Calculated properties

Task: estimate the PET-MAD-S 1.6+D3(BJ) (machine-learned potential) result for Cs₄ZrSnI₁₂ (No. 166) (+1.5% biaxial strain in the (11-20) plane).
Answer: volume 44 Å³ per atom

Task: estimate the SevenNet-0+D3(BJ) (machine-learned potential) result for SrSnZr₂O₆ (No. 123) (at 4 GPa).
Answer: volume 14 Å³ per atom

Task: estimate the DFT-LDA result for rock-salt YP (Fm-3m).
Answer: volume 21 Å³ per atom
As measured, it has a volume of 22.69 Å³/atom (diffraction).

Q: What does GGA-PBE give for Co3Pd2Ni3 (Pm) (-1% biaxial strain in the (001) plane)?
A: The volume is 12 Å³ per atom.

Q: What does PET-OMat-S (machine-learned potential) give for Co₂PtPd₂Ni₃ (No. 25)?
A: The volume is 13 Å³ per atom.

Task: estimate the PBE+D3(BJ) result for ordered In₀.₂₅Ga₀.₇₅Se (No. 156).
Answer: volume 26 Å³ per atom

Task: estimate the PET-OMat-S (machine-learned potential) result for Ga₅AlAs₆ (No. 156).
Answer: volume 24 Å³ per atom

Q: What does GGA-PBE give for ordered InAs₀.₂₅Sb₀.₇₅ (No. 65)?
A: The volume is 27 Å³ per atom.

Q: What does GGA-PBE give for CoPtNi₂Al₄ (No. 139) (-1% biaxial strain in the (001) plane)?
A: The volume is 13 Å³ per atom.

Task: estimate the GGA-PBEsol result for ordered Si₀.₅Ge₀.₅O₂ (No. 1) (at 2 GPa).
Answer: volume 16 Å³ per atom

Q: What does PET-OMat-S (machine-learned potential) give for Ti₂AgIn (No. 99) (+1% uniaxial strain along [100])?
A: The volume is 19 Å³ per atom.

Task: estimate the PET-OMat-S (machine-learned potential) result for Li₂NbTaO₆ (No. 146).
Answer: volume 12 Å³ per atom